PET-OMAD-S (machine-learned potential) run on Zr₂CN (#123) finished: shear modulus (Hill average) = 152.6 GPa, Young's modulus (Hill average) = 375.1 GPa, energy of mixing from ZrN and ZrC in the Fm-3m structure = -58.72 meV/atom
DFT-PBEsol run on Ti-Nb-Ru compound TiNbRu₂ (#225) (remark: doubtful) finished: density of states within about 0.2 eV of the Fermi level = 0.844 states/eV per atom
PET-OMat-S+D3(BJ) (machine-learned potential) run on Zn₄Cd₄SeTe₇ (#6) finished: bulk modulus = 45 GPa
DFT-PBEsol run on nickel silicide NiSi₂ (#225), (1 1 0)-oriented surface, 5.7 Å slab finished: density of states within about 0.2 eV of the Fermi level = 0.472 states/eV per atom
DFT-PBE run on Si₂GeN₄ (#74), neutral nitrogen vacancy (next to 2 Ge and 2 Si), supercell of 28 atoms finished: mean outward shift of the defect site's first shell of neighbours = 0.004 Å, largest shift of a host atom = 0.150 Å
DFT-PBEsol run on rhombohedral GeSe, (112̄0)-oriented surface, 7.8 Å slab finished: ionization energy = 4.84 eV; vs measured: GeSe (orthorhombic (GeS-type, Pnma)): ionisation energy = 5.47 eV (photoemission)
SevenNet-l3i5 (machine-learned potential) run on Ni₄As₃Bi (#25) finished: volume = 16.0 Å³ per atom
DFT-PBE run on manganese iron selenide MnFeSe₂ (#164), (112̄0)-oriented surface, 5.7 Å slab finished: magnetic moment = 1.60 μB per atom
DFT-PBE run on yttrium scandium indium nitride YSc₂In₂N₅ (#12), neutral nitrogen vacancy (next to 3 In, 1 Sc and 2 Y), 30-atom simulation cell, with respect to the elemental phases (remark: doubtful: it includes the strain energy of another functional's geometry) finished: formation energy = 2.47 eV
HSE06@PBE run on 3C-SiC (F-43m) finished: computed smallest direct gap = 5.761 eV; vs measured: smallest direct gap = 5.8 eV (3C, X5v-X1c critical point transition, assigned with band calculation, reflectivity)
DFT-PBEsol run on Si₃C (#156), (112̄0)-oriented surface, 8.4 Å slab finished: electron affinity = 4.59 eV
DFT-PBEsol run on CSi₇ (#38), neutral oxygen interstitial defect, supercell of 32 atoms finished: density of states within about 0.4 eV of the Fermi level = 0.118 states/eV per atom
BLYP run on Pb₆S₅Se (#10), (1 1 0)-oriented surface, 3.7 Å slab (remark: doubtful: it includes the strain energy of another functional's geometry) finished: surface energy = 0.38 J/m²
DFT-PBEsol run on HfTiN (Cmmm) finished: volume = 13.5 Å³ per atom
DFT-PBEsol run on Ga3PAs2 (P63mc), (10-10) surface, 10.2 Å film finished: surface energy = 0.63 J/m²
DFT-r2SCAN run on strontium lead titanium oxide SrPbTi₂O₆ (#225) (remark: doubtful) finished: electron effective mass = 0.65 electron masses
DFT-HSE06 run on ZnLaSbO, (100) film, slab thickness of about 8 Å, indexed in the ordered cell, Sb atoms nearest the surface replaced with P finished: ionization energy = 3.09 eV
DFT (LDA) run on Si₃GeSn₂ (#156), neutral tin vacancy (site 2 of 2), 24-atom simulation cell, with respect to the elemental phases (remark: doubtful: it includes the strain energy of another functional's geometry) finished: formation energy = 0.55 eV
DFT-PBEsol run on Ga₂PSb (#115), neutral gallium antisite on the antimony site, +1% biaxial strain in the (001) plane, 32-atom supercell finished: mean outward shift of the defect site's first shell of neighbours = -0.141 Å, largest shift of a host atom = 0.177 Å
PBE+D3(BJ) run on Sb2S3 (Pnma), sheet, 1 layer finished: ionization energy = 5.39 eV
DFT (LDA) run on Li-Ag compound LiAg₂ (#10) finished: lattice constant a = 4.684 Å, lattice constant b = 2.857 Å, lattice constant c = 6.838 Å, density = 8.215 g/cm³, mean distance to the nearest neighbour = 2.668 Å, β of the conventional cell = 100.4 °
PET-MAD-S 1.6 (machine-learned potential) run on In₄P₃As (#8) finished: formation energy = -0.37 eV per atom
DFT-PBE run on Pd-In compound Pd₂In₃ (#164), (0001)-oriented surface, 11.3 Å slab finished: mean distance to the nearest neighbour = 2.785 Å, distance between the film's outermost nuclei = 9.589 Å, shortest distance between two atoms = 2.752 Å
PBE+D3(BJ) run on hafnium zirconium titanium sulfide Hf₂ZrTiS₈ (#12) finished: electron effective mass = 0.62 electron masses
HSE06@PBE run on ZrGe₂SiO₈ (#65), (0 1 0)-oriented surface, 9.6 Å slab finished: computed band gap = 3.84 eV
DFT-PBE run on W₂GeSi₃ (#38), neutral germanium vacancy, 36-atom simulation cell, with respect to the elemental phases finished: formation energy = 1.53 eV
DFT-PBEsol run on SnSiGe₂ (#31), (1 0 0)-oriented surface, 8.2 Å thick hydrogen-passivated film finished: ionization energy = 4.53 eV
DFT-PBEsol run on hafnium zirconium oxide HfZrO₄ (#14) (remark: doubtful) finished: electron effective mass = 0.77 electron masses
PET-MAD-S 1.6 (machine-learned potential) run on alpha-Mg finished: volume = 22.8 Å³ per atom; vs measured: volume = 23.79 Å³/atom (diffraction)
DFT-r2SCAN run on zirconium niobium nitride ZrNbN₂ (#187), neutral niobium vacancy, supercell of 36 atoms finished: density of states within about 0.4 eV of the Fermi level = 0.353 states/eV per atom
PBE+D3(BJ) run on ZrSn2S6 (C2/m), sheet, 1 layer finished: electron effective mass = 0.65 electron masses
SCAN run on AlGa₂AsNP (#20) (remark: doubtful: it includes the strain energy of another functional's geometry) finished: energy of mixing from Ga2AlAs2P and Ga2AlN2P in the I-4m2 structure = 49.17 meV/atom